We ran PBE0 on cubic Li$_6$CdCl$_8$ (space group Fm$\bar{3}$m, cubic) and found that its computed energy band gap is 6.50 eV.

We ran GGA-PBE on orthorhombic ScHf$_2$Nb (space group Pmm2, orthorhombic) (-1% (001) biaxial strain) and found that its computed energy band gap is 0.00 eV.

We ran GGA-PBE on Pb2TiHfO6 (space group P4/mmm) and found that its computed energy band gap is 1.66 eV.

We ran PBE+D3 on wurtzite AlSb (space group P63mc) (+2.25% biaxial strain in the (0001) plane) and found that its computed energy band gap is 0.66 eV. In experiments on unstrained AlSb (F-43m), the band gap is 1.6 eV (300 K).

When trigonal BiSbTe$_2$ (space group P3m1, trigonal) (-1.2% (0001) biaxial strain) is calculated with PBE0@PBE (remark: doubtful: the step to a band edge, which was taken from another method's bands, may not hold here), the computed energy band gap is 0.50 eV.

We ran HSE06@PBE on monoclinic ordered Hf$_{0.5}$Zr$_{0.5}$O$_2$ (space group Pc, monoclinic) (+1.5% uniaxial deformation along [001]) and found that its computed energy band gap is 5.74 eV.

We ran HSE06 on monoclinic In$_4$GaAlP$_6$ (space group Cm, monoclinic) (-1.5% uniaxial deformation along [100]) and found that its computed energy band gap is 1.95 eV.

We ran WC on B2 LaHg (+3% (001) biaxial strain) and found that its computed energy band gap is 0.00 eV.

When LiCuVO4 (space group Imma) (-1.5% biaxial strain in the (010) plane) is calculated with GGA-PBEsol (remark: doubtful: the gap is so narrow that the bands may be crossed or inverted), the computed energy band gap is 0.09 eV. As measured, LiCuVO4 (Imma) has an optical gap of 2.15 eV (single crystal, along b, ellipsometry on cooling).

We ran GGA-PBEsol on monoclinic ordered GeS$_{0.5}$Te$_{0.5}$ (space group Cm, monoclinic) and found that its computed energy band gap is 0.42 eV.

We ran WC on Zr2HfS6 (space group I4/mmm) (at 6 GPa) and found that its computed energy band gap is 0.00 eV.

We ran HSE06@PBE on orthorhombic stannous fluoride and found that its computed energy band gap is 4.05 eV.

We ran GGA-PBEsol on orthorhombic MgSnV$_2$O$_8$ (space group Amm2, orthorhombic) and found that its computed energy band gap is 0.78 eV.

We ran GW (G0W0 from PBEsol) on wurtzite MgTe (space group P63mc) (-1.2% biaxial strain in the (0001) plane) and found that its computed energy band gap is 3.71 eV. Measurements on unstrained MgTe (β, wurtzite, P63mc) find a band gap of 3.49 eV (direct).

We ran GLLB-SC on cubic boron antimonide (BSb) (space group F$\bar{4}$3m, cubic) and found that its computed energy band gap is 1.11 eV.

We ran GFN1-xTB (tight binding) on a 2D form of niobium diselenide (NbSe$_2$) (+2% uniaxial strain along the shortest lattice vector) and found that its computed energy band gap is 0.00 eV.

When trigonal AuCu$_2$I$_3$ (space group P3m1, trigonal) is calculated with HSE03, the computed energy band gap is 1.57 eV.

When tetragonal LiTiO$_2$ (space group P4/mmm, tetragonal) is calculated with vdW-DF, the computed energy band gap is 0.00 eV.

We ran PBE0@PBE on Hf5SiN8 (space group F-43m) and found that its computed energy band gap is 2.86 eV.

When Mg2ZrSiO6 (space group R3) is calculated with GGA-PBE, the computed energy band gap is 4.66 eV.

We ran HSE06@PBE on double perovskite Na$_2$LiAlH$_6$ (-2% uniaxial deformation along [110]) and found that its computed energy band gap is 3.73 eV.

We ran AM05 on TiMo (space group Cmmm) (+0.5% biaxial strain in the (001) plane) and found that its computed energy band gap is 0.00 eV.

When monoclinic Mn$_2$SiMoO$_7$ (space group Cm, monoclinic) is calculated with RPBE, the computed energy band gap is 0.38 eV.

We ran PBE+D4 on trigonal In$_6$PAs$_3$Sb$_2$ (space group P3m1, trigonal) (-1.2% (0001) biaxial strain) and found that its computed energy band gap is 0.00 eV.

When monoclinic Mo$_4$S$_3$Se$_3$Te$_2$ (space group Pm, monoclinic) (-1% (001) biaxial strain) is calculated with PBE+D3(BJ), the computed energy band gap is 0.58 eV.

When MnBi2Te4 (space group R-3m) is calculated with r²SCAN, the computed energy band gap is 0.56 eV. As measured, it has a band gap of 0.17 eV (single crystal, 30 K, infrared interband onset).

When rhombohedral ordered Hf$_{0.5}$Ti$_{0.5}$O$_2$ (space group R$\bar{3}$m, rhombohedral) is calculated with GGA-PBEsol, the computed energy band gap is 1.50 eV. As measured, Hf0.5Ti0.5O2 (orthorhombic, Pbcn) has an optical gap of 3.42 eV (nanostructure, nanocrystalline sputtered film, allowed indirect transition, optical transmission).

When LiNbO3-type zinc metastannate (constrained to the MnSnO$_3$ lattice) is calculated with RPBE+U, the computed energy band gap is 1.43 eV. When unstrained ZnSnO3 (R3c) is measured, the band gap is 3.4 eV.

We ran revPBE on trigonal PdAl$_2$Si$_2$ (space group P$\bar{3}$m1, trigonal) and found that its computed energy band gap is 0.00 eV.

We ran PBE+D3(BJ) on β-Ga2O3 (space group C2/m) (+3% biaxial strain in the (001) plane) and found that its computed energy band gap is 1.52 eV. As measured, unstrained Ga2O3 (C2/m) has a band gap of 4.9 eV (bulk).

When cubic K$_3$BiO$_3$ (space group P2$_1$3, cubic) is calculated with HSE06+D3(BJ), the computed energy band gap is 4.48 eV.

We ran HSEsol on cubic MgLiN (space group F$\bar{4}$3m, cubic) and found that its computed energy band gap is 3.42 eV. In experiments on MgLiN (alloy, Fm-3m), the band gap is 3.2 eV (photoacoustic spectroscopy).